{"formula": "orthorhombic cadmium diphosphide", "xc": "DFT-PBEsol", "volume per atom [Å³ per atom]": 22.9, "experiment": "volume = 23.07 Å³/atom (diffraction)"}
{"formula": "gamma-Rh2SrAs2", "case": "uniaxial strain ∥ [001]: +2.4%", "xc": "DFT-HSE06", "volume per atom [Å³ per atom]": 19.9}
{"formula": "NaRb2P", "sg": "P63/mmc, no. 194", "case": "(0001) biaxial strain, ε = +0.75%", "xc": "DFT-r2SCAN", "volume per atom [Å³ per atom]": 34.2}
{"formula": "SnGe3C2", "sg": "Cm", "case": "at 4 GPa", "xc": "DFT-HSE06", "volume per atom [Å³ per atom]": 15.7}
{"formula": "AlHg3La", "sg": "I4mm, no. 107", "case": "(001) biaxial strain, ε = +1%", "xc": "HSEsol", "volume per atom [Å³ per atom]": 23.6}
{"formula": "sphalerite zinc telluride", "case": "uniaxial strain ∥ [111]: +0.8%", "xc": "DFT (LDA)", "volume per atom [Å³ per atom]": 27.8, "experiment": "unstrained ZnTe (F-43m): volume = 28.22 Å³/atom (diffraction)"}
{"formula": "NaCaClBr2", "sg": "Cmcm", "xc": "DFT-PBEsol", "volume per atom [Å³ per atom]": 27.1}
{"formula": "Sr3BaO4", "sg": "Pm-3m, no. 221", "case": "(001) biaxial strain, ε = +1%", "xc": "rigid-ion Morse (force field)", "volume per atom [Å³ per atom]": 18.4}
{"formula": "elemental nitrogen (N)", "sg": "P63/mmc, no. 194", "xc": "rVV10", "remark": "doubtful: two programs disagree under rVV10", "volume per atom [Å³ per atom]": 19.9}
{"formula": "Ba3HfZrTiO9", "sg": "P3m1", "case": "+1% biaxial strain in the (0001) plane", "xc": "PET-OMat-S+D3(BJ) (machine-learned potential)", "volume per atom [Å³ per atom]": 14.3}
{"formula": "Mg2CdZnS4", "sg": "R3m", "xc": "DFT-HSE06", "volume per atom [Å³ per atom]": 22.7}
{"formula": "AlCdSbTe", "sg": "R3m, no. 160", "xc": "mBEEF", "volume per atom [Å³ per atom]": 32.0}